Computed values

C₄MgSc₃ (#71); r2SCAN; atomic volume 12.1 Å3/atom
Al2SiTe (I-42d); r2SCAN; atomic volume 26.4 Å3/atom
beta-nickel(II) pyrophosphate; r²SCAN+U+rVV10; atomic volume 10.4 Å3/atom [experiment: Ni2P2O7 (P21/c): volume 10.68 Å³/atom (diffraction)]
AlInLi₂S₄ (#82); r2SCAN; atomic volume 21.3 Å3/atom
NH₄HCO₂ (#7); r²SCAN+rVV10; atomic volume 8.3 Å3/atom
V8Ga (R-3); r2SCAN; atomic volume 13.6 Å3/atom
beta-silicon triboride; r2SCAN; atomic volume 10.2 Å3/atom
Ni₂O₈Te₃ (#15); r²SCAN+U+rVV10; atomic volume 13.9 Å3/atom